Computed values

We ran DFT-r2SCAN on orthorhombic Y6AgIn5 in Cmmm, #65 and found that its atomic volume is 26.2 Å³ per atom.
We ran DFT-r2SCAN on Cs4ZnCdSb2H2 in Pm (+0.5% uniaxial strain along [001]) and found that its atomic volume is 37.8 Å³ per atom.
We ran vdW-DF2 on cubic NbAu2Zn in Fm-3m, #225 and found that its atomic volume is 18.9 Å³ per atom.
We ran DFT-r2SCAN on tetragonal Ba2Au3In4Ga in P-4m2, #115 (-1% equibiaxial strain in (100)) and found that its atomic volume is 26.1 Å³ per atom.
When tetragonal Ni4N3 in I4/mmm, #139 is calculated with SevenNet-l3i5 (machine-learned potential), the atomic volume is 9.0 Å³ per atom.
We ran r2SCAN+D3(BJ) on C4H11NO2Se in Pmn21 and found that its atomic volume is 8.7 Å³ per atom.
We ran DFT-r2SCAN on Ru5Rh in C2/m (-1.2% biaxial strain in the (001) plane) and found that its atomic volume is 13.3 Å³ per atom.
We ran WC on tetragonal BaLuTe2F in P4/mmm, #123 and found that its atomic volume is 29.8 Å³ per atom.
When hexagonal ZrAu2Al in P6_3/mmc, #194 (-0.8% equibiaxial strain in (0001)) is calculated with SOGGA, the atomic volume is 17.8 Å³ per atom.
When LiCa2AgCl6 in R3 (at 0.5 GPa) is calculated with DFT-PBEsol, the atomic volume is 23.4 Å³ per atom.
When monoclinic Si5Ge3C2 in Cm, #8 (at a pressure of 3 GPa) is calculated with DFT-PBEsol, the atomic volume is 16.0 Å³ per atom.
We ran r2SCAN+D4+SOC on monoclinic C12H8AuN5O3 in C2, #5 (-0.75% equibiaxial strain in (001)) and found that its atomic volume is 11.2 Å³ per atom.
We ran DFT-PBEsol on trigonal RbCoCrF6 in P312, #149 and found that its atomic volume is 16.1 Å³ per atom.
We ran DFT (LDA) on eta-AuSn4 in Ccce (+1% uniaxial strain along [010]) and found that its atomic volume is 24.7 Å³ per atom. When unstrained AuSn4 (Aea2) is measured, the volume is 24.84 Å³/atom (diffraction).
When monoclinic PdSnTeSe3 in P2_1, #4 (under uniaxial strain of -2% in the [010] direction) is calculated with DFT-r2SCAN, the atomic volume is 26.5 Å³ per atom.
When hexagonal WMo2Se6 in P-6m2, #187 (-1.5% equibiaxial strain in (0001)) is calculated with rev-vdW-DF2, the atomic volume is 20.7 Å³ per atom.
We ran DFT-PBEsol on CuAgB2Se4 in I-4 (+1% biaxial strain in the (001) plane) and found that its atomic volume is 17.7 Å³ per atom.
When rhombohedral La4Zn3 in R-3, #148 is calculated with DFT-PBEsol, the atomic volume is 25.9 Å³ per atom.
We ran r2SCAN+rVV10 on monoclinic AlNF in C2/m, #12 and found that its atomic volume is 20.2 Å³ per atom.
When tetragonal Sn4Ta4TeSe3 in I4mm, #107 (+2% equibiaxial strain in (001)) is calculated with rVV10, the atomic volume is 25.2 Å³ per atom.
When monoclinic PbGe3SSe3 in Cm, #8 (under uniaxial strain of -0.75% in the [010] direction) is calculated with DFT-HSE06, the atomic volume is 24.5 Å³ per atom.
We ran PET-OMat-S (machine-learned potential) on Mg4LaGa3 in P4/mmm and found that its atomic volume is 22.9 Å³ per atom.
We ran DFT-PBEsol on Na2NbVS4 in P-6m2 and found that its atomic volume is 16.8 Å³ per atom.
When tetragonal BaTiO3 is calculated with DFT (LDA), the atomic volume is 12.3 Å³ per atom. Experimentally, it has a volume of 12.85 Å³/atom (diffraction).